DFT results

We ran SevenNet-l3i5 (machine-learned potential) on Mo4Cu3Pt (Fmm2) and found that its ΔEf is 0.10 eV per atom. We ran DD-RSH-CAM on AlAuSe₂ (C2/c) and found that its theoretical VBM–CBM gap is 1.91 eV. We ran vdW-DF-cx on CuH₆IrK₂ (P3̄m1) (+1% biaxial strain in the (0001) plane) (remark: without LO-TO splitting) and found that its ω_max(Γ) is 1931 cm⁻¹. When CoFeRe (P3m1) is calculated with WC, the mean atomic volume is 12.2 Å^3/atom. When Hf₂W (C2/m) is calculated with r2SCAN, the mean atomic volume is 19.8 Å^3/atom. We ran r²SCAN+D3(BJ) on BiScSb2S6 (R3m) and found that its ΔEf is -0.82 eV per atom. We ran vdW-DF-C09 on PS (C2/c) and found that its minimum optical phonon frequency ω_min at the Γ point (imaginary modes negative) is -32.78 cm⁻¹. We ran r2SCAN on CdNaO₂Rb (C2/m) and found that its electron band mass is 0.31 m₀. When Ca3Mg (P63/mmc) is calculated with LDA, the ΔEf is -0.03 eV per atom. We ran PBEsol on CoPd₇ (Fm3̄m) and found that its density of states within about 0.2 eV of the Fermi energy is 1.606 states/eV per atom, its spin polarisation near the Fermi level is -48.50 % and its highest spin magnetic moment among all atomic sites is 2.194 Bohr magnetons. We ran PET-MAD-S 1.6 (machine-learned potential) on K2CaCdSb2 (P-4m2) and found that its Hill-averaged shear modulus GH is 13.67 GPa, its modulus of elasticity (Hill average) is 34.00 GPa, its c11 is 47.29 GPa, its c12 is 6.80 GPa, its c13 is 13.74 GPa and its c33 is 35.68 GPa. We ran PBEsol on BeRbSb (P6̄m2) and found that its ΔEf is -0.20 eV per atom. When Sc6CuP2 (P-62m) is calculated with PET-OMat-S (machine-learned potential), the ΔEf is -0.72 eV per atom. When La4Mg3Ga (R-3m) (+1.5% uniaxial strain along [1-100]) is calculated with r2SCAN, the minimum optical phonon frequency ω_min at the Γ point (imaginary modes negative) is 60.95 cm⁻¹. We ran LDA on TaNbSiC3 (P3m1) and found that its density of states within about 0.2 eV of the Fermi energy is 0.494 states/eV per atom. We ran r2SCAN on GaMgNbOs (F4̄3m) and found that its mean atomic volume is 15.4 Å^3/atom. When AgAuCd₂Cs₂Se₄ (C2/m) is calculated with TASK, the hole eff. mass (directional harmonic avg.) is 0.876 m₀. Measurements on LuO4V (I41/amd) find a volume of 12.80 Å³/atom (298 K, diffraction). We ran r²SCAN+rVV10 on zircon-type LuO₄V and found that its mean atomic volume is 12.6 Å^3/atom. When HgAl4Sb4S (R3m) is calculated with HSE06, the theoretical lowest direct band-gap energy E_dir is 1.016 eV. We ran r2SCAN on Li₇O₆Ta (R3) (+1.2% biaxial strain in the (0001) plane) (remark: without LO-TO splitting) and found that its ω_max(Γ) is 747 cm⁻¹. When InN₄Sc₂Y (R3̄m) is calculated with HSE12, the theoretical lowest direct band-gap energy E_dir is 3.031 eV. We ran r2SCAN on ordered AlCuSTe₀.₅Se₀.₅ (Cm) (remark: without LO-TO splitting) and found that its ω_max(Γ) is 383 cm⁻¹. We ran LDA on ordered SnS₀.₂₅Se₀.₂₅Te₀.₅ (R3̄m) and found that its ΔEf is -0.33 eV per atom. When ClOYb (R3̄m) (at 6 GPa) is calculated with r²SCAN+D3(BJ), the ΔV/V is -8.896 %. We ran PET-OMat-S+D3(BJ) (machine-learned potential) on Ag₂BaS₂Se₂Si (Fmm2) (remark: doubtful: the cell and its end members may not have kept one structure) and found that its ΔE_mix vs. I4̄2m BaAg₂SiSe₄ and I4̄2m BaAg₂SiS₄ is 6.336 meV per atom. We ran PBEsol on Cd₂Mg₄S₅Se (R3m) and found that its bulk modulus is 57 GPa. When Ag₂Ca (Imma) (-1.5% biaxial strain in the (010) plane) is calculated with PBEsol, the density of states within about 0.2 eV of the Fermi energy is 0.381 states/eV per atom, the strain energy is 4.075 meV per atom and the ⟨σ∥⟩ (tension positive) is -2.084 GPa. When TaNbCN (Pmn21) is calculated with r2SCAN, the ΔEf is -0.96 eV per atom. When ordered LaRuGe₀.₅Si₀.₅ (P4mm) (at 4 GPa) is calculated with r2SCAN, the ΔV/V is -4.945 %. When Hf3TaPd2Si4 (Cm) is calculated with BEEF-vdW, the density of states within about 0.4 eV of the Fermi energy is 0.486 states/eV per atom and the ΔE_mix vs. Immm Hf₂PdSi₂ and Immm Ta₂PdSi₂ is -5.474 meV per atom. When ordered Hf₀.₅Zr₀.₅PtSe₂Te₂ (Cm) is calculated with r²SCAN+D3(BJ), the density of states within about 0.4 eV of the Fermi energy is 0.183 states/eV per atom, the max. Γ phonon freq. (computed cell) is 228.9 cm⁻¹ and the ΔE_mix vs. P3m1 HfPtSe₂Te₂ and P3m1 ZrPtSe₂Te₂ is 0.112 meV per atom. We ran r2SCAN on ordered Ba₀.₇₅Sr₀.₂₅O (Pm3̄m) (+3% shear strain between [110] and [001]) and found that its strain energy is 2.178 meV per atom and its shear stress σs is 1.143 GPa.